Within PBEsol, rhodium incorporated on the tin sublattice (Rh_Sn) in pyrochlore lanthanum stannate (1 in every 8 substituted) is found to have a net spin moment of the cell of 1 μB and a largest spin moment on one atom of 0.566 μB. Within r2SCAN, Ti4W [P21/m] is found to have a volume of 16.8 Å³ per atom. ordered In0.2Al0.8N(100) [I-4] (thickness t = 10.6 Å) was studied in LDA, where its calculated smallest direct gap equals 0.933 eV. In the lab, In0.2Al0.8N (alloy, P63mc) shows a band gap of 4.24 eV (film, along c, 300 K, spectroscopic ellipsometry). Palladium incorporated on the copper sublattice (Pd_Cu) (site 6 of 6) in Cu11Sb3 [Pm] (1 in every 22 substituted) was studied in PBEsol (remark: doubtful), where its substitution energy equals -0.71 eV. Within r2SCAN+SOC, silicon incorporated on the gallium sublattice (Si_Ga) (4-fold site) in La2Au4AgGa3 [C222] (1 in every 9 substituted) (remark: doubtful: it includes the strain energy of another functional's geometry) is found to have a substitution energy of 0.11 eV. Within rVV10, indium incorporated on the tin sublattice (In_Sn) in NbSnS2Se2 [P-3m1] (1 in every 4 substituted) is found to have a density of states within about 0.4 eV of the Fermi level of 0.410 states/eV per atom. ordered RuPdSb0.5As0.5 [P-4m2] was studied in r2SCAN+SOC, where its volume equals 17.2 Å³ per atom. Within revTPSS, Pb4CdS5(100) [Immm] (thickness t = 8.2 Å) (remark: doubtful: the cells may differ in a second way, such as a distortion that only some of them made, so their differences needn't come from the stated change) is found to have an ionization energy of 4.71 eV. Within BEEF-vdW, SrMgAg2Zn2(11-20) [P-3m1] (thickness t = 9.0 Å) (remark: doubtful: it includes the strain energy of another functional's geometry) is found to have a surface energy of 0.76 J/m². Antimony incorporated on the selenium sublattice (Sb_Se) (site 4 of 6) in a sheet of ordered Hf0.8Zr0.2S0.8Se1.2 (16.7% Sb-doped) was studied in TASK, where its calculated gap between filled and empty levels equals 0.000 eV. NaSr4B3N6 [Im-3m] was studied in HISS, where its calculated band gap equals 3.70 eV. Within LDA, a slab model of the (101) surface of CoIn2 (thickness of about 8 Å, with substitution of the outermost Co by Ir) is found to have a magnetic moment of 0.05 μB per atom. Ni2Pd4AgBi [P4/mmm] was studied in HSE06, where its magnetic moment equals 0.25 μB per atom. Na2TcI6 [R-3] was studied in LDA, where its density of states within about 0.2 eV of the Fermi level equals 1.182 states/eV per atom. HfSnS2Te2 [P-3m1] was studied in LDA (remark: doubtful), where its density of states within about 0.4 eV of the Fermi level equals 0.227 states/eV per atom. Within r2SCAN+D3(BJ)-ATM, Cl substituting for O (site 1 of 7) in Y3TaO7 [P-1] (1 in 28) (remark: doubtful: it includes the strain energy of another functional's geometry) is found to have a substitution energy of 3.59 eV. Within PBEsol, zirconium incorporated on the magnesium sublattice (Zr_Mg) in antifluorite dimagnesium germanide (1 in every 16 substituted) (remark: doubtful: the moment doesn't fit the electron count, so bands are partly filled on this k-mesh) is found to have a net spin moment of the cell of 1.484 μB and a largest spin moment on one atom of 0.388 μB. YPt4GaAl2 [R-3m] was studied in r2SCAN, where its lattice constant a equals 4.255 Å and its lattice constant c equals 25.86 Å. Within HSEsol, Rb2Sb2Al2O7(10-10) [P-3m1] (thickness t = 14.8 Å) is found to have an ionization energy of 4.64 eV. Cu2CdGeSSe3(010) [Cm] (thickness t = 16.0 Å) was studied in PET-OMat-S (machine-learned potential), where its surface energy equals 0.42 J/m². Within PBEsol, the (100) facet of plutonium(III) oxybromide (PuOBr) [P4/nmm] (thickness t = 4.0 Å) is found to have an ionization energy of 4.23 eV. LaYNi2Ge4 [Amm2] was studied in HSE06, where its density of states within about 0.2 eV of the Fermi level equals 0.344 states/eV per atom. CaPdBN(100) [P4/nmm] (thickness t = 13.1 Å) was studied in HISS, where its calculated smallest direct gap equals 0.506 eV. A neutral O interstitial in SrCuTeO6 [P312] (27-atom cell, from the pure elements) was studied in SevenNet-0 (machine-learned potential), where its formation energy equals 0.81 eV.